Simulation summary

Crystal  Space group  System  lab value  Theory  Remark  Result
(302)-oriented monoclinic hafnium zirconium oxide HfZrO surface  P2_1/c  -  -  DFT (r2SCAN)  -  surface formation energy 2.04 J/m²
(100)-oriented tetragonal Sc-Hf-Rh compound ScHfRh2 surface  I4/mmm  -  -  DFT (r2SCAN)  -  work function 4.13 eV
orthorhombic calcium niobium oxide CaNb3O6  Immm  -  -  r2SCAN, with a core hole  -  mean E_B(O 1s) with the core hole included 531.00 eV; maximum O 1s BE difference between sites 0.31 eV
monoclinic Th-Co-Pd compound Th3CoPd2  P2_1/m  -  -  DFT (r2SCAN)  -  volumetric mass density 11.43 g/cm3; energy above the convex hull of competing phases 10 meV atom⁻¹; cohesive energy 5.66 eV per atom; DOS at E_F 0.69 per eV per atom
tetragonal ordered AgIn0.5Ga0.5S2  I-4  -  -  DFT (r2SCAN)  -  lattice contribution to the thermal conductivity along a at room temperature (Boltzmann transport, r2SCAN functional) 0.84 W/m·K; r2SCAN lattice thermal conductivity κ_L in the b direction at room temperature from the phonon Boltzmann equation 0.84 W/m·K; κ_L,c(300 K) from DFT (r2SCAN) + phonon BTE 0.73 W/m·K; Λ_50 at room temperature (phonon BTE, r2SCAN) 15.3 nm; average lattice thermal conductivity κ_L at room temperature without isotope scattering (Boltzmann transport equation, r2SCAN) 0.81 W/m·K; four-phonon scattering fraction for heat-carrying modes at room temperature from the Boltzmann transport equation with r2SCAN 35.4 %
B2 RuAl  Pm-3m  -  shear modulus 106 GPa (polycrystal, experimental column of Table 8), Young's modulus 267 GPa  DFT (r2SCAN)  -  shear modulus 116 GPa; tensile modulus 297 GPa
AlVO3  R-3  double counting: following, kelvin: 600  -  r2SCAN+DMFT at 600 K, paramagnetic  -  largest screened local moment along one axis from paramagnetic DMFT 1.93 μ_B
hexagonal Hf-Fe-Ir compound Hf2Fe3Ir  P6_3/mmc  -  -  DFT (r2SCAN)  -  net spin moment 0.00 μB/atom
α-strontium metasilicate  -  -  -  hybrid DFT (HSE06)  -  net spin moment 0.00 μB/atom
triclinic sodium orthosilicate (Na4SiO4)  P-1  -  -  G₀W₀@r2SCAN  -  computed direct QP gap (G₀W₀+SOC) 6.79 eV; computed difference between the direct and fundamental band gaps (G0W0+SOC) 0.08 eV
Mg5Te4S  I-4m2  gap: G0W0, wavelength: 589, thickness: 500  -  r2SCAN with independent particles and G0W0's gap  -  spread in the absorption edge across light polarizations 0.14 eV; abs. coeff. (589 nm) 0.00 per μm; theoretical maximum solar cell efficiency for a film 500 nm thick 0.0 %; high-frequency dielectric constant ε_∞ in the independent-particle approximation 4.50; V-number 20.0
orthorhombic dicesium trisulfide (Cs2S3)  Cmc2_1  (001) face  -  r2SCAN+rVV10  may be polar  surface formation energy 0.39 J/m²
(301)-oriented orthorhombic bismuth gallium telluride BiGaTe surface  Pnma  -  -  r2SCAN+rVV10  perhaps lowered by a distortion  surface formation energy 0.55 J/m²
Ba3Zn2P4  C2/m  -  -  hybrid DFT (HSE06)  -  volume 25.9 Å3/atom
CaV3O8  P-1  -  -  r2SCAN+U  -  bulk modulus B 79 GPa
inverse Heusler Fe2CoSi  F-43m  -  -  DFT (r2SCAN)  -  bulk modulus B 218 GPa